Calculated properties

monoclinic Y4SeS4 in C2/m, no. 12; PET-MAD-S 1.6 (machine-learned potential); ΔHf: -2.33 eV per atom
Sb2O3 in R-3c; LDA (remark: doubtful: it includes the strain energy of another functional's geometry); ΔHf: -1.39 eV per atom; vs observed: Sb2O3 (cubic, Fd-3m): formation enthalpy = -716.1 kJ/mol (298 K)
monoclinic ordered Al2S0.5Se2.5 in C2/m, no. 12; PET-OMAD-S (machine-learned potential); ΔHf: -0.77 eV per atom
hexagonal MgAl2B6 in P6/mmm, no. 191; LDA; ΔHf: -0.09 eV per atom
cubic Sc4SiTe3 in Pm-3m, no. 221; r2SCAN; ΔHf: -1.15 eV per atom
CeNF in R-3m; PBEsol; ΔHf: -2.59 eV per atom
trigonal Zr3S2Se2Te2 in P3m1, no. 156; r2SCAN+D3(BJ); ΔHf: -1.49 eV per atom
orthorhombic SrLaAgS2Se in Cmcm, no. 63; AM05 (remark: doubtful: it includes the strain energy of another functional's geometry); ΔHf: -1.64 eV per atom
Sc3Rh4Zn in R-3m; PBEsol; ΔHf: -0.91 eV per atom
PbMg2Se2Te in P3m1; RPA@r2SCAN; ΔHf: -1.05 eV per atom
orthorhombic Ti2Pt3 in Cmcm, no. 63; r2SCAN; ΔHf: -1.01 eV per atom
monoclinic Ca2Sc3O6 in C2/m, no. 12; MACE-MPA-0 (machine-learned potential); ΔHf: -3.36 eV per atom
monoclinic Pb5CdSn2S8 in Cm, no. 8; PBEsol; ΔHf: -0.52 eV per atom
InGa3PAs2Sb in P1; HSE06; ΔHf: -0.36 eV per atom
orthorhombic PbMgSe2 in Pmmn, no. 59; LDA; ΔHf: -0.76 eV per atom
Cu6S3Se2Te in R3m; r2SCAN; ΔHf: -0.21 eV per atom
tetragonal zirconium oxide (ZrO2) in P4_2/nmc, no. 137; SevenNet-0 (machine-learned potential); ΔHf: -3.33 eV per atom; vs observed: ZrO2 (monoclinic, P21/c): formation enthalpy = -1100.6 kJ/mol (298 K)
tetragonal CeYAu4In2 in P4/mmm, no. 123; MACE-MPA-0 (machine-learned potential); ΔHf: -0.67 eV per atom
hexagonal MnNi6Zn in P-6m2, no. 187; MACE-MPA-0 (machine-learned potential); ΔHf: -0.10 eV per atom
Ag2GeS2Te in Imm2; MS1 (remark: doubtful: it includes the strain energy of another functional's geometry); ΔHf: -0.15 eV per atom
monoclinic C4H7BrINS2 in Cc, no. 9; PBEsol; ΔHf: -0.17 eV per atom
tetragonal Zr2PtSiGe in I4/m, no. 87; r2SCAN+SOC; ΔHf: -0.98 eV per atom
Ta5VSi4 in P4/m; PBEsol; ΔHf: -0.60 eV per atom
tetragonal BaIn6Sn2 in P4/mmm, no. 123; r2SCAN; ΔHf: -0.18 eV per atom
NaIn3As2S2 in P-4m2; PBEsol; ΔHf: -0.51 eV per atom
vanadium aluminium carbide MAX phase; r2SCAN; ΔHf: -0.62 eV per atom; vs observed: formation enthalpy = -188 kJ/mol (give or take 0.037, at 298 K, from a reaction's equilibrium temperature)
cubic nickel(IV) oxide (NiO2) in Fm-3m, no. 225; r2SCAN+rVV10 (remark: doubtful); ΔHf: -0.34 eV per atom
triclinic C2H8Cl2N4O2Zn in P-1, no. 2; rVV10; ΔHf: -0.69 eV per atom
tetragonal MoRu8 in I4/mmm, no. 139; PBEsol; ΔHf: 0.10 eV per atom
tetragonal NbPdAg in I4mm, no. 107; WC; ΔHf: -0.04 eV per atom
Y8C2BiPb3 in Amm2; r2SCAN; ΔHf: -0.83 eV per atom
monoclinic TiS2Br2 in C2/m, no. 12; rev-vdW-DF2; ΔHf: -1.20 eV per atom